- LuTaO4 in Cmc21: PBEsol ΔH_f -3.22 eV/atom
- Al3Ga2InP6 in Pmm2, No. 25, using the InGa2Al3As6 cell parameters: PBEsol computed smallest valence-to-conduction band gap at the same k-point 1.093 eV
- A15 PtV3 in Pm-3n, No. 223: HISS (remark: without LO-TO splitting) highest optical phonon frequency at Γ 309 cm⁻¹
- V2Ag2MgBaO8 in P-3, No. 147: PBEsol arithmetic mean of the Voigt and Reuss shear moduli 33.38 GPa, Young's modulus E in the Hill approximation 89.37 GPa, elastic stiffness coefficient c11 158.5 GPa, elastic stiffness coefficient c12 89.46 GPa, elastic stiffness coefficient c13 60.94 GPa
- HfTi3CN3 in P4/mmm, No. 123: GFN1-xTB (tight binding) (remark: without LO-TO splitting) highest optical phonon frequency at Γ 683 cm⁻¹
- SnLa2SrO6 in R-3, No. 148: HSE06 computed smallest valence-to-conduction band gap at the same k-point 5.828 eV
- SiO2 in Pbca, No. 61: PBEsol average volume per atom 8.1 Å³/atom [measured: SiO2 (P3221): volume 12.55 Å³/atom (diffraction)]
- Ti2ZrSnS8 in Cm: r2SCAN+D3(BJ) (remark: doubtful: the cell and its end members may not have kept one structure) mixing energy relative to TiSnS4 and TiZrS4 in the P3m1 structure 34.52 meV/atom
- hexagonal delafossite CuScO2, -3% [1-100] uniaxial strain: PBEsol (remark: without LO-TO splitting) highest optical phonon frequency at Γ 742 cm⁻¹
- half-Heusler CoTiAs, under 8 GPa: HSE06 computed band-gap energy 1.84 eV
- Cs2SeI4 in I4/mmm, No. 139, ε_biax = -3% in the (001) plane: PET-OMAD-S+D3(BJ) (machine-learned potential) average volume per atom 42.7 Å³/atom
- Rh7Co in Fm-3m, No. 225: r2SCAN (remark: not the ground state) net magnetization 0.52 μB per atom
- MgLaScCd in F-43m, -1% uniaxial strain along [100]: r2SCAN (remark: without LO-TO splitting) highest optical phonon frequency at Γ 214 cm⁻¹
- HfTi2Pt4Bi4 in I-42m, on the lattice of HfTi2Pt4Sb4: PBEsol computed smallest valence-to-conduction band gap at the same k-point 1.034 eV
- CaBa2SeO6 in Fm-3m, No. 225: HSE06 average volume per atom 13.7 Å³/atom
- FeMn2CrTi2 in C2/m, No. 12: vdW-DF-cx (remark: doubtful: it includes the strain energy of another functional's geometry) ΔH_f -0.23 eV/atom
- Ca2MgS3 in Immm, No. 71: HSE06 computed smallest valence-to-conduction band gap at the same k-point 4.281 eV, directionally averaged hole effective mass (harmonic mean) 0.536 m0
- SnCdPb2S4 in R-3m, No. 166, using the Pb2CdSnSe4 cell parameters: HSE06 computed smallest valence-to-conduction band gap at the same k-point 1.077 eV
- Zr3N in R-3c: PBEsol minimum optical phonon frequency ω_min at the Γ point (imaginary modes negative) 108.1 cm⁻¹, ab-plane electron-phonon resistivity at 300 K 64.97 uOhm cm, phonon contribution to the c-axis resistivity at 300 K 41.34 uOhm cm, electron-phonon coupling parameter 0.505, electron mean free path λ (300 K) 2.957 nm
- Mo4V in R-3m, No. 166: HSE06 average volume per atom 14.9 Å³/atom
- GaSc2N3 in P-3m1, No. 164, ε_biax = +1% in the (0001) plane: r2SCAN E_strain 3.255 meV/atom, average in-plane normal stress (+ tensile, − compressive) 5.003 GPa
- ReTaSi in P-62m, No. 189: r2SCAN DOS near E_F (about ±0.2 eV) 0.623 states/eV per atom
- Sn2HfSe6 in R-3, No. 148, +1.2% [11-20] uniaxial strain: HSE06+D3(BJ) average volume per atom 24.8 Å³/atom
- InTlSeI6 in I-4, No. 82: PBEsol minimum optical phonon frequency ω_min at the Γ point (imaginary modes negative) 12.32 cm⁻¹